DFT results

| Crystal | Space group | System | experimental value | Method | Remark | Result |
|---|---|---|---|---|---|---|
| Ge2Si5Sn5 | Pmm2, #25 | - | - | DFT-PBEsol | - | unit-cell edge length a 4.170 angstrom; b 4.199 angstrom; lattice constant c 17.87 angstrom; theoretical density 4.666 g/cm³; average nearest-neighbor distance 2.527 angstrom |
| P2Pt | C2/c, #15 | - | - | DFT-PBE | without LO-TO splitting | top zone-centre optical mode 468 cm^-1 |
| C2Hf2NNb | I4mm, #107 | - | - | PET-MAD-S 1.6 (machine-learned potential) | - | lowest zone-center optical phonon frequency (negative if imaginary) 109.6 cm^-1 |
| In6PAs3Sb2 | P3m1 | - | - | DFT-r2SCAN | - | density of states within about 0.4 eV of the Fermi energy 0.409 states/eV per atom |
| InVSe4 | P21/c | -1% uniaxial strain along [010] | - | DFT-PBEsol | - | density of states within about 0.4 eV of the Fermi energy 0.529 states/eV per atom; spin polarization near the Fermi level 12.62 %; maximum site-projected spin moment 1.458 μ_B; E_strain 0.825 meV per atom; σ_uniaxial (tensile > 0) -1.204 GPa |
| Ba2Ga3O8V | P21, #4 | - | - | PBE+U | - | maximum site-projected spin moment 1.860 μ_B |
| ordered WGe0.5Si1.5 | Cm, #8 | - | - | PET-MAD-S 1.6 (machine-learned potential) | - | K0 193 GPa |
| Cu2NiO4 | Imma | -1% biaxial strain in the (001) plane | - | MACE-MPA-0 (machine-learned potential) | doubtful: it relaxed to a cell whose proportions differ from the given one's by over 8% | average volume per atom 10 Å3/atom |
| CMoNTi | Pm, #6 | with the lattice vectors of CrTiCN | - | DFT-r2SCAN | - | average nearest-neighbor distance 2.051 angstrom; average distance from the Mo site to its 6 nearest neighbors 2.146 angstrom |
| AlO3V | R-3, #148 | (0001) biaxial strain, ε∥ = -4.5%, ε⊥ = 0 | - | DFT-PBE | - | density of states within about 0.2 eV of the Fermi energy 0.338 states/eV per atom; spin polarization near the Fermi level -89.36 %; maximum site-projected spin moment 0.779 μ_B |
| BaO6SnSrZr | F-43m, #216 | - | - | DFT (LDA) | - | calculated band gap 4.3 eV |
| ordered Si1.5Sn0.25Ge0.25C | P1, #1 | (001)-plane biaxial strain: +0.5% | - | DFT-r2SCAN | - | density of states within about 0.4 eV of the Fermi energy 0.193 states/eV per atom; E_strain 0.529 meV per atom; average in-plane stress (σxx + σyy)/2 (tensile > 0) 1.326 GPa |
| WTiP2I2 | P-6m2 | - | - | rev-vdW-DF2 | - | density of states within about 0.2 eV of the Fermi energy 1.377 states/eV per atom |
| InBN2 | P3m1 | - | - | DFT (LDA) | - | lowest zone-center optical phonon frequency (negative if imaginary) 42.79 cm^-1 |
| NdPd2Si2 | I4/mmm, #139 | (001)-plane biaxial strain: +0.8% | - | DFT-r2SCAN | - | net magnetization 0.7 μB per atom |
| GaN2Y | P-4m2, #115 | +1.5% [001] uniaxial strain | - | DFT-PBE | - | average transverse strain -0.584 % |
| NNb | F-43m, #216 | with the lattice vectors of HfN | - | SevenNet-0 (machine-learned potential) | without LO-TO splitting | top zone-centre optical mode 83 cm^-1 |
| Ge2HfO8Si | P3, #143 | - | - | DFT-PBEsol | - | average volume per atom 19 Å3/atom |
| CuNi | P-6m2 | - | - | DFT-r2SCAN | - | average volume per atom 11 Å3/atom |
| Ge2Ni3PdSi2 | Pm, #6 | - | - | DFT-PBE | - | density of states within about 0.2 eV of the Fermi energy 0.282 states/eV per atom |
| AgBiP2Se6 | - | free-standing 2D crystal | - | DFT-PBE | - | unit-cell edge length a 6.748 angstrom; average nearest-neighbor distance 2.348 angstrom; thickness excluding van der Waals radii 3.586 angstrom |
| ordered W0.5Mo0.5O3 | P4mm, #99 | (001)-plane biaxial strain: -1% | - | PET-OMAD-S (machine-learned potential) | - | E_strain 3.354 meV per atom; average in-plane stress (σxx + σyy)/2 (tensile > 0) -3.810 GPa |
| La4Sb3 | I-43d, #220 | - | volume = 32.08 Å³/atom (diffraction) | PET-OMAD-S (machine-learned potential) | - | average volume per atom 32 Å3/atom |
| LiGaS2 | P-3m1 | - | LiGaS2 (orthorhombic Pna21): band gap = 4.15 eV (single crystal, optical absorption) | DFT-PBE | - | calculated band gap 1.4 eV |
| chalcopyrite As2MgSi | I-42d, #122 | - | - | PET-OMAD-S (machine-learned potential) | - | K0 60 GPa |
| Ta3V3B8 | Cm | - | - | MACE-MPA-0 (machine-learned potential) | - | isotropic shear modulus μ (Hill approximation) 220.9 GPa; Hill-averaged Young's modulus 544.3 GPa; νH 0.232; speed of sound (longitudinal, polycrystalline) 8.083 km s⁻¹; shear sound speed (polycrystalline) 4.774 km s⁻¹; elastic Debye temperature θD 741.6 K |
| anti-CdCl2-type Cs2O | - | (0001)-plane biaxial strain: -1.2% | - | r²SCAN+D3(BJ) | - | ε(0) 11 |
| As2B5P2Sb | I-4m2, #119 | - | - | DFT-PBE | - | directionally averaged hole effective mass (harmonic mean) 0.263 m_0 |
| CaNb2O6Pb | P4/mmm, #123 | - | - | DFT-PBE | - | density of states within about 0.2 eV of the Fermi energy 0.334 states/eV per atom |
| N2OZr2 | Cc, #9 | with the lattice vectors of Ti2N2O | - | DFT-PBE | doubtful | directionally averaged hole effective mass (harmonic mean) 1.019 m_0 |
| ordered Ga0.5Al0.5N | Pmn21, #31 | - | - | HSE06@PBE | - | calculated band gap 4.0 eV |
| cubic perovskite MgO3Ti | - | - | MgO3Ti (R-3): band gap = 3.7 eV (298 K) | DFT-HSE06 | - | calculated band gap 3.1 eV |